Sr2H3Br (P-3m1), in the Ba2H3Br lattice | DFT (PBEsol) (remark: without LO-TO splitting) | maximum zone-center phonon frequency (no LO-TO splitting): 815 cm⁻¹
A15 V3Sn (Pm-3n), -0.5% biaxial strain in the (001) plane | DFT (LDA) | DOS within ~0.2 eV of E_F: 1.558 states/eV per atom | ΔE vs. the undeformed cell: -0.313 meV per atom | mean in-plane normal stress in the tension-positive convention: -0.119 GPa
MoAs2 (molybdenum diarsenide) (C2/m), [001], [010] shear strain component = +4.5% | DFT (r2SCAN) (remark: without LO-TO splitting) | maximum zone-center phonon frequency (no LO-TO splitting): 304 cm⁻¹
La3Zn3Si2Ge (R32) | hybrid DFT (HSE06) | volume per atom: 22.9 Å³ per atom
Pb4SnSTe4 (R-3m), (10-10) biaxial strain, ε = -1% | hybrid DFT (HSE06) (remark: without LO-TO splitting) | maximum zone-center phonon frequency (no LO-TO splitting): 188 cm⁻¹
TaVMo2 (C2/m) | SevenNet-0 (machine-learned potential) | volume per atom: 16.0 Å³ per atom
CuIn3P2Se2 (P-4m2) | MACE-MPA-0 (machine-learned potential) (remark: without LO-TO splitting) | maximum zone-center phonon frequency (no LO-TO splitting): 319 cm⁻¹
Cd6HgSe3Te4 (R3m) | MACE-MPA-0 (machine-learned potential) (remark: without LO-TO splitting) | maximum zone-center phonon frequency (no LO-TO splitting): 172 cm⁻¹
K2HgSnSe4 (I-42m), (001) biaxial strain, ε = +3% | SG4 | ΔE vs. the undeformed cell: 6.379 meV per atom | mean in-plane normal stress in the tension-positive convention: 1.177 GPa
GaAlAsSb (P3m1), at 4 GPa | DFT (r2SCAN) (remark: doubtful: the pseudopotential, basis or grid may have caused an error) | frequency of the lowest Γ-point optical mode (negative values denote imaginary frequencies): 54.73 cm⁻¹
Ti2FeIr2PtAl2 (P-4m2) | DFT (r2SCAN) (remark: without LO-TO splitting) | maximum zone-center phonon frequency (no LO-TO splitting): 365 cm⁻¹
CaPtPb2O6 (Cmmm), +1.5% strain applied along the [100] axis | DFT (PBEsol) | frequency of the lowest Γ-point optical mode (negative values denote imaginary frequencies): 65.37 cm⁻¹
BaB2TiO6 (R-3), in the BaB2HfO6 lattice | DFT (r2SCAN) | avg. NN distance r_NN: 1.598 angstrom | avg. NN distance at the Ti site (6 neighbors): 1.985 angstrom
Cd4Zn2Se5Te (P3m1) | Stillinger-Weber (force field) | frequency of the lowest Γ-point optical mode (negative values denote imaginary frequencies): 30.87 cm⁻¹
SrScS2Cl (C2/m) | WC | calculated band-gap energy: 1.86 eV
BaSrPdAg (Amm2) | hybrid DFT (HSE06) | frequency of the lowest Γ-point optical mode (negative values denote imaginary frequencies): 59.31 cm⁻¹
MgMoO4 (magnesium molybdate) (P2_1/c) | GAM | volume per atom: 26.8 Å³ per atom; vs lab value: MgMoO4 (C2/m): volume 13.23 Å³/atom (293 K, diffraction)
ordered LiNbSe1.5Te0.5 (P3m1) | DFT (r2SCAN) | frequency of the lowest Γ-point optical mode (negative values denote imaginary frequencies): 40.77 cm⁻¹
Bi2O2Te (I4/mmm), +1.6% biaxial strain in the (001) plane, other dimensions held | DFT (r2SCAN) | avg. NN distance r_NN: 2.584 angstrom | minimum first-shell distance around O: 2.358 angstrom | distance from O to its farthest first-shell neighbor: 2.358 angstrom
SrMgAsBr (P4/nmm) | DFT (LDA) | one-third of the trace of the high-frequency dielectric tensor: 7.598 | n_∞ (orientational average): 2.756 | Δn (n_e − n_o): -0.412
Cu2CdSiS4 (Pc) | PET-OMat-S (machine-learned potential) | formation energy per atom: -0.51 eV/atom
ordered Mg0.4Cd0.2Zn0.4Se (R3m) | hybrid DFT (HSE06) | calculated E_g^dir: 2.185 eV
Cs3La3S3Te2Se (Cm) | DFT (r2SCAN) | frequency of the lowest Γ-point optical mode (negative values denote imaginary frequencies): 42.61 cm⁻¹ | one-third of the trace of the high-frequency dielectric tensor: 4.895 | n_∞ (orientational average): 2.213
VRh2Ga (P4/mmm) | PET-MAD-S 1.6 (machine-learned potential) | formation energy per atom: -0.55 eV/atom